{"compound": "cubic NbBrCl", "space_group": "F4̄3m", "method": "DD-r2SCANH with spin-orbit coupling", "theoretical E_gap [eV]": 2.69}
{"compound": "orthorhombic Zr₃Ni₂", "space_group": "Cmmm", "method": "r²SCAN", "E_form [eV/atom]": -0.28}
{"compound": "Si-terminated 3C-SiC(111) surface functionalized with ⅔ CN and ⅓ I", "method": "PBEsol", "remark": "counted from the hydrogen-terminated face", "Δ(surface stress) [N/m]": -5.68}
{"compound": "tetragonal CsPt₂B₂", "space_group": "I4/mmm", "method": "r2SCAN+rVV10", "E_form [eV/atom]": -0.08}
{"compound": "Si: the Si(001) surface with 4 O and 1 H added, structure b82c1b", "method": "Our DFT code (PBEsol)", "energy relative to the initial configuration [eV]": -7.15}
{"compound": "CdI2-type GeI2", "space_group": "P-3m1", "experimental value": "GeI2 (P-6m2): volume = 32.94 Å³/atom (diffraction)", "method": "r2SCAN+D4", "mean atomic volume [Å3/atom]": 36.2}
{"compound": "hexagonal CoNiSi", "space_group": "P6̄2m", "method": "r²SCAN", "E_form [eV/atom]": -0.36}
{"compound": "trigonal Na₃LuI₆", "space_group": "P3̄1c", "method": "r2SCAN+rVV10", "net spin moment [Bohr magnetons per atom]": 0.00}
{"compound": "tetragonal RbLu₄In₅", "space_group": "P4/mmm", "method": "PBE", "crystallographic density Dx [g/cc]": 8.02, "energy above the lowest-energy combination of other phases [meV/atom]": 46, "cohesive energy (E_coh) [eV/atom]": 3.20, "electronic DOS g(EF) [per eV per atom]": 0.59}
{"compound": "trigonal CdGeI₃", "space_group": "P3̄1m", "system": "(101̄1) facet", "method": "r2SCAN+D4", "γ_surf [J m⁻²]": 0.04}
{"compound": "LiAlTe2", "space_group": "I-42d", "system": "Zn on Al's site", "method": "r2SCAN+rVV10, against HSE06's band edges", "acceptor transition level relative to the valence band maximum [eV]": 0.65, "min(ET − EV, EC − ET) for the deepest defect level [eV]": 0.65}
{"compound": "orthorhombic MoTcAs", "space_group": "Pnma", "method": "r²SCAN", "net spin moment [Bohr magnetons per atom]": 0.00}
{"compound": "monoclinic Au₂ZrCl₆", "space_group": "C2/m", "system": "(001) facet", "method": "r2SCAN+rVV10", "γ_surf [J m⁻²]": 0.10}
{"compound": "cubic Dy₆Ni₁₆Si₇", "space_group": "Fm3̄m", "system": "compare: mixture", "method": "LDA", "remark": "4f levels left out", "V0 (LDA) [Å3/atom]": 13.08, "LDA formation energy [eV/atom]": -0.756}
{"compound": "orthorhombic LaNiGa₂", "space_group": "Cmmm", "method": "r²SCAN", "mean atomic volume [Å3/atom]": 19.7}
{"compound": "NiGa (B₂) structure at a richness in gallium of 0.8", "method": "VASP (PBEsol)", "{100} facet exposure percentage [%]": 7.32, "share of the leading facets [%]": 76.4, "work function spread [meV]": 154, "average surface stress [N/m]": 3.51}
{"compound": "tantalum-doped WS₂ with a dopant concentration of 10^20.7 cm⁻³, annealed at 600 °C after growth at 600 °C, an anion share of 1 and a hydrogen partial pressure of 10^−4 bar", "method": "VASP (PBEsol with hybrid band edges)", "remark": "hydrogen from H2 or its compound with the anion, whichever gives it the lower chemical potential; in holes, at the solubility limit", "log10 of the doping limit in cm⁻³": 18.59}
{"compound": "rhombohedral Cu₂ZnSc₂S₅", "space_group": "R3m", "system": "element: Cu, temperature: 600, vacancies: 0", "method": "PET-MAD, by classical dynamics", "remark": "the mean slope of a curved Arrhenius plot", "Cu diffusion activation energy Ea (defect-free crystal, universal MLIP MD) [eV]": 0.42}
{"compound": "hexagonal NdNiSb", "space_group": "P6₃/mmc", "system": "(101̄2) facet", "method": "learned potential, on a structure that it relaxed and DFT didn't", "hydrogen adatom adsorption energy Ead predicted by an ML potential on its own relaxed structure [eV]": -1.07, "adsorption energy E_ads of CH₃ (structure optimized and energy computed with a machine-learning interatomic potential) [eV]": -0.30, "adsorption energy difference E_ads(H) − E_ads(CH₃) from MLIP relaxations [eV]": -0.77}
{"compound": "orthorhombic Ca₅Pd₂Ge", "space_group": "Fmmm", "method": "r²SCAN", "theoretical E_gap [eV]": 0.00}
{"compound": "trigonal Ni₂In₂Ga", "space_group": "P3̄m1", "system": "(112̄0) facet, NM calculation", "method": "r²SCAN", "γ_surf [J m⁻²]": 1.19}
{"compound": "tetragonal KAg₂Si₂", "space_group": "I4/mmm", "method": "PBE", "mean atomic volume [Å3/atom]": 21.3}
{"compound": "LuIr4B4", "space_group": "P42/n", "method": "r²SCAN", "crystallographic density Dx [g/cc]": 15.45, "energy above the lowest-energy combination of other phases [meV/atom]": 40, "cohesive energy (E_coh) [eV/atom]": 6.94, "electronic DOS g(EF) [per eV per atom]": 0.30}
{"compound": "α-MgCl2", "space_group": "R-3m", "system": "(11-20) surface", "method": "r2SCAN+rVV10", "ionisation energy I at the semilocal level [eV]": 7.81, "electron affinity at the semilocal level [eV]": 1.45}